Simulation summary

Sc4FeCo (I422) | PET-OMat-S (machine-learned potential) | bulk modulus K: 80 GPa
PbSeS (P21212), 2 + 2 superlattice | HLE16 | median photon energy of the optical transitions: 4.474 eV
BaHI (P4/nmm) | DFT (PBEsol) | mean atomic volume: 27.4 A^3/atom; vs experiment: volume 28.73 Å³/atom (diffraction)
paramontroseite VO2 | MACE-MPA-0 (machine-learned potential) (remark: doubtful: it relaxed to a cell whose proportions differ from the given one's by over 8%) | mean atomic volume: 11.4 A^3/atom; vs experiment: volume 11.21 Å³/atom (diffraction)
NbMoC2 (niobium molybdenum carbide) (P63/mmc) | TM | N(E) within ~0.4 eV of EF: 0.759 states/eV per atom
NaLaNiCuAs2 (P-6m2), 2 + 2 superlattice | DFT (r2SCAN) | computed band-gap energy: 0.00 eV
rutile CuF2 (P42/mnm) | DFT-LDA (remark: doubtful: the run may have ended in a false, metastable or unconverged electronic or spin state) | magnetization M: 0.00 Bohr magnetons per atom
PdPtSi (palladium platinum silicide) (P4/mmm), 2 + 2 superlattice | DFT (r2SCAN) | N(E) within ~0.4 eV of EF: 0.321 states/eV per atom | Hill shear modulus: 63.63 GPa | E_VRH: 172.6 GPa | Poisson's ratio (Hill): 0.356 | isotropic aggregate VP: 4.909 km s⁻¹ | speed of sound (shear waves, polycrystal): 2.319 km s⁻¹
Pd-Al-Ga compound Pd2AlGa (P4/mmm), 3 + 3 superlattice | hybrid DFT (HSE06) (remark: doubtful: the k-mesh, or the interpolation on it, may be too coarse) | Hill shear modulus: 44.81 GPa | E_VRH: 122.7 GPa
SrCaGe2O6 (P4/mmm), 1 + 1 superlattice | HISS | electron effective mass: 0.25 m_0
ZrGeO4 (Cmmm) | MACE-MPA-0 (machine-learned potential) | Hill shear modulus: 96.34 GPa | E_VRH: 248.4 GPa | maximum zone-centre phonon frequency ω_max of the modelled cell: 742.1 cm⁻¹ | Poisson's ratio (Hill): 0.289 | isotropic aggregate VP: 7.707 km s⁻¹ | speed of sound (shear waves, polycrystal): 4.198 km s⁻¹
SrH2S2, 2D sheet | r2SCAN+rVV10 | electron affinity (EA): 0.98 eV
hexagonal CdTe | PET-OMat-S+D3(BJ) (machine-learned potential) | mean atomic volume: 34.7 A^3/atom; vs experiment: CdTe (F-43m): volume 34.01 Å³/atom (diffraction)
W-Pt-Co compound WPt2Co (Cmcm) | EAM (force field) | mean atomic volume: 14.6 A^3/atom
Fe-Ir-Co compound FeIr2Co (P4/mmm) | DFT (PBEsol) | N(E) within ~0.4 eV of EF: 1.273 states/eV per atom | spin polarization P close to the Fermi level: 2.59 % | maximum local spin moment: 2.087 Bohr magnetons | orbital contribution to the magnetic moment of the most magnetic element: 0.086 Bohr magnetons | Hill shear modulus: 179.2 GPa | E_VRH: 445.3 GPa
ZrSeHI, 2D sheet, two layers, turned 180°, Se over I | HSE06+D3 | lattice constant a: 3.668 Å | height difference Δz between the highest and lowest atoms: 11.51 Å | center-to-center interlayer distance: 7.710 Å